Computed values

- orthorhombic Sr3SiCl2 (Immm, No. 71): HSE06 theoretical bandgap energy 0.62 eV
- tetragonal V3Ti (P4/nmm, No. 129): HSE03 theoretical bandgap energy 0.00 eV
- SrInGeH (P3m1): HSE06 theoretical bandgap energy 0.97 eV
- orthorhombic Au2SrSiSe4(100) slab (I222, No. 23), film thickness 13.1 Å: r2SCAN theoretical bandgap energy 2.12 eV
- tetragonal Mo3VTa2(101) slab (P4/mmm, No. 123), film thickness 9.0 Å: HSEsol theoretical bandgap energy 0.00 eV
- tetragonal PdMnP(100) slab (P4/nmm, No. 129), film thickness 5.4 Å: r2SCAN theoretical bandgap energy 0.00 eV
- orthorhombic ZnBe3Te2S2 (Cmm2, No. 35): B1WC theoretical bandgap energy 2.18 eV
- monoclinic ordered Hf0.5Zr0.5S3 (Pm, No. 6): HSE06+D3(BJ) theoretical bandgap energy 1.86 eV
- tetragonal NiFe2Mn (P4mm, No. 99): HSE06 theoretical bandgap energy 0.00 eV
- orthorhombic ordered Hf0.25Zr0.25Ti1.5Ge (Amm2, No. 38): HSE06 theoretical bandgap energy 0.00 eV
- hexagonal GaAu2Y3Mg3(10-10) slab (P-62m, No. 189), film thickness 13.1 Å: HSE06 theoretical bandgap energy 0.00 eV
- rhombohedral ScRbTe2(11-20) slab (R-3m, No. 166), film thickness 4.3 Å: LDA theoretical bandgap energy 1.73 eV
- ZnSc3Mg, slab cut parallel to the (010) plane, thickness ≈ 10 Å, indexed as {001} in the underlying tetragonal cell, Lu substituted for the outermost Sc: r2SCAN theoretical bandgap energy 0.00 eV
- tetragonal La2MgCa(110) slab (P4mm, No. 99), film thickness 5.2 Å: PBEsol theoretical bandgap energy 0.00 eV
- vacancy-ordered double perovskite Cs2TeCl6(111) slab (Fm-3m, No. 225), film thickness 18.1 Å: PBE0@PBE theoretical bandgap energy 4.20 eV [measured: bulk Cs2TeCl6 (Fm-3m): optical gap = 3.15 eV (powder, 300 K, UV-vis absorption)]
- monoclinic ordered Hf0.25Zr0.75IrNi (Cm, No. 8): HSE06 theoretical bandgap energy 0.00 eV
- Ag2TeI6 (R-3): HSE06+D3 theoretical bandgap energy 2.32 eV
- tetragonal CuPdHfSi2 (I-4m2, No. 119): HSE06 theoretical bandgap energy 0.00 eV
- monoclinic Cu2Pt3 (C2/m, No. 12): HSE06 theoretical bandgap energy 0.00 eV
- CoAuIn3 (P3m1), (11-20) surface, 6.7 Å film: r2SCAN+rVV10 theoretical bandgap energy 0.00 eV
- hexagonal YH3O3(0001) slab (P6_3/m, No. 176), film thickness 8.7 Å: PBEsol theoretical bandgap energy 3.97 eV
- orthorhombic NaO (Immm, No. 71): HSE06 theoretical bandgap energy 3.93 eV
- orthorhombic Au3AgMg6Ba (Amm2, No. 38): r2SCAN+D4 theoretical bandgap energy 0.00 eV
- monoclinic Cd2Cu2Ba2S5 (C2/m, No. 12): HISS+SOC theoretical bandgap energy 2.67 eV [measured: band gap = 2.21 eV (UV-vis diffuse reflectance)]
- tetragonal ordered Mg0.2Cd0.8O (I4/mmm, No. 139): LDA theoretical bandgap energy 0.00 eV
- orthorhombic Pb2MgS3(100) slab (Immm, No. 71), film thickness 7.9 Å: PBEsol theoretical bandgap energy 1.38 eV
- rhombohedral Mo2W2Ta(0001) slab (R-3m, No. 166), film thickness 4.6 Å: HSE03 theoretical bandgap energy 0.00 eV
- cubic WCoCa2O6 (Fm-3m, No. 225): HSE03 theoretical bandgap energy 0.00 eV
- monoclinic ordered Rb0.4Na0.6Br(010) slab (C2/m, No. 12), film thickness 4.5 Å: HSE12s theoretical bandgap energy 5.27 eV
- tetragonal Ti5Sb3 (I4/mcm, No. 140): HSE06 theoretical bandgap energy 0.00 eV
- hexagonal Gd2O2S(10-11) slab (P-3m1, No. 164), film thickness 8.9 Å: HSE06 theoretical bandgap energy 0.90 eV [measured: bulk Gd2O2S (P-3m1): optical gap = 4.6 eV (roughly, at an unstated temperature)]
- orthorhombic Al3TaTi2(010) slab (Cmmm, No. 65), film thickness 11.9 Å: optB88-vdW theoretical bandgap energy 0.00 eV